Calculated properties

* tetragonal Sn₂HgS₃ (I4/mmm), (100) face, 8.1 Å slab: r2SCAN mean distance to the nearest neighbour 2.586 Å, distance between the film's outermost nuclei 7.378 Å, shortest distance between two atoms 2.402 Å
* tetragonal Mn₃Co₅Ni₂ (P4/mmm), (110) face, 6.9 Å slab: r2SCAN (remark: not the ground state) work function 4.33 eV
* triclinic Rb₄Ag₂As₂SeS₇ (P1), well-separated dopants: AM05 (remark: doubtful: it includes the strain energy of another functional's geometry) interaction energy of the pair (negative for attraction) 0.000 eV
* monoclinic Sc₄BBrCl₄ (C2/m): r2SCAN volume 21.5 Å³/atom
* rhombohedral Zr₂Nb₂CN₃ (R3m), (11-20) face, 4.8 Å slab: HSE06 calculated band gap 0.00 eV
* tetragonal Sr₃Ca₄ (I4/mmm), (001) face, 15.1 Å slab: WC work function 1.03 eV
* rhombohedral Ca₂IrRh₃ (R-3m): r2SCAN+rVV10 density of states within about 0.4 eV of the Fermi level 0.958 states/eV per atom
* rhombohedral Ta₃V₃Si₂ (R32): PBEsol longitudinal speed of sound in a polycrystal 5.315 km/s, transverse speed of sound in a polycrystal 2.624 km/s, elastic Debye temperature 359.6 K
* tetragonal Nb₃Pd₂ (I4/mmm): HISS calculated band gap 0.00 eV
* orthorhombic Ba₃Sn₂O₇ (Cmmm), point defect Cl_O (site 4 of 4), 1-in-14 replacement: r2SCAN calculated widest gap near the Fermi level 1.402 eV, calculated gap between filled and empty levels 0.000 eV
* monoclinic ordered In₀.₅Al₀.₅Se (C2/c): r2SCAN+rVV10 calculated band gap 0.38 eV
* SrFe2P2 (I4/mmm), (101) surface, 3.6 Å film: r2SCAN magnetic moment 0.98 μB/atom
* Mn7FeAl8 (Cmmm), middle pair: HSE06 density of states within about 0.4 eV of the Fermi level 0.293 states/eV per atom, spin polarisation near the Fermi level -28.14 %, net spin moment of the cell 50.33 μB, largest spin moment on one atom 3.504 μB
* half-Heusler GdPdBi: HSE06 (remark: doubtful: the gap is so narrow that the bands may be crossed or inverted) calculated band gap 0.10 eV [experiment: band gap 0.08 eV (polycrystal, Arrhenius slope of high-temperature resistivity)]
* monoclinic Zr₂AuAl₂ (C2/m), point defect Pd_Au, 16.7% Pd substitution: r2SCAN lattice constant a 10.29 Å, lattice constant b 4.203 Å, lattice constant c 9.884 Å, mean distance from the doped site to its 4 nearest neighbours 2.496 Å, change in volume per atom -0.398 %
* ScCo2ZnGe2 (P-3m1), Cd substituting for Zn, 1 in 6: WC density of states within about 0.4 eV of the Fermi level 0.683 states/eV per atom
* monoclinic Hf₃CuZn₈ (Cm), point defect V_Zn⁰ (site 4 of 4), periodic cell with 36 atoms: AM05 density of states within about 0.4 eV of the Fermi level 0.603 states/eV per atom
* orthorhombic Ca₂PdPtAu₂Al₄ (Amm2): HSE06 calculated band gap 0.00 eV
* tetragonal Ca₂Cu₄ZnGe₃ (P-4m2), point defect Ga_Zn, 1-in-4 replacement: r2SCAN lattice constant a 4.101 Å, lattice constant c 10.16 Å, mean distance from the doped site to its 4 nearest neighbours 2.443 Å, change in volume per atom 0.111 %
* cubic perovskite potassium iron(II) fluoride: r2SCAN density of states within about 0.4 eV of the Fermi level 0.651 states/eV per atom, spin polarisation near the Fermi level -100 %, largest spin moment on one atom 3.598 μB [experiment: ordered moment 4.4 μB (perovskite, for Fe, neutron diffraction)]
* tetragonal PtNiCu₂ (P4mm): PBEsol density of states within about 0.4 eV of the Fermi level 1.032 states/eV per atom, shear modulus (Hill average) 75.73 GPa, Young's modulus (Hill average) 202.5 GPa, elastic constant C11 330.3 GPa, elastic constant C12 131.2 GPa, elastic constant C13 185.9 GPa
* FeGe2 (I4/mcm): optB86b-vdW density of states within about 0.4 eV of the Fermi level 0.558 states/eV per atom, spin polarisation near the Fermi level -24.29 %, largest spin moment on one atom 1.302 μB [experiment: ordered moment 1.2 μB (tetragonal Al2Cu type, for Fe)]
* Ag2Al (Cm): r2SCAN lattice constant a 10.40 Å, lattice constant b 2.914 Å, lattice constant c 6.743 Å, density 8.099 g/cm³, mean distance to the nearest neighbour 2.752 Å, β of the conventional cell 102.9 ° [experiment: Ag2Al (Mg type (hP2), P63/mmc): density 8.12 g/cm³]
* rhombohedral CaBi₂ZrO₆ (R3), point defect Caᵢ⁰, pure-element reservoirs, 30-atom supercell: r2SCAN formation energy -0.25 eV